Simulation summary

## NaC₄ (space group Immm)
r²SCAN results
E_form: 0.02 eV atom⁻¹

## AgMg₂ScS₄ (space group I4/mmm)
r2SCAN+rVV10 results
E_form: -1.51 eV atom⁻¹

## Li4C4Sb (space group P21/m)
GGA-PBEsol results
E_form: -0.26 eV atom⁻¹

## SnGe₂O₆ (space group C2/c)
r²SCAN results
E_form: -1.76 eV atom⁻¹

## K₂PbF₆ (space group P3̄m1)
r2SCAN0 results
E_form: -2.65 eV atom⁻¹

## Ba₂OSe (space group P4/nmm)
r2SCAN+rVV10 results
E_form: -2.58 eV atom⁻¹

## Ca₃IrO₆ (space group R3̄)
r²SCAN results
E_form: -2.36 eV atom⁻¹

## ScRu₂Sb (space group Fm3̄m)
GGA-PBEsol results
E_form: -0.60 eV atom⁻¹

## Ca₄ZrTi₃Si₄O₂₀ (space group P1̄)
PBE0 results
E_form: -3.22 eV atom⁻¹

## BiSc₂Te₃ (space group P3̄m1)
r2SCAN+D4 results
E_form: -1.15 eV atom⁻¹

## GaSi₂PO₂N₄ (space group P2₁)
r²SCAN results
E_form: -1.46 eV atom⁻¹

## GeS₂ (space group Pmc2₁)
r2SCAN+rVV10 results
E_form: -0.36 eV atom⁻¹
lab value: GeS2 (P21/c): formation enthalpy -125 kJ/mol (at 298 K, by fluorine bomb calorimetry)

## Mg2Te13 (space group C2)
r2SCAN+rVV10 results
E_form: -0.23 eV atom⁻¹

## GaAlTiO5 (space group Amm2)
r²SCAN results
E_form: -2.89 eV atom⁻¹

## Al₂Ge (space group P3̄m1)
optB86b-vdW results
E_form: 0.12 eV atom⁻¹

## SrLa₂Se₂S₂ (space group Fdd2)
HSE results
E_form: -2.34 eV atom⁻¹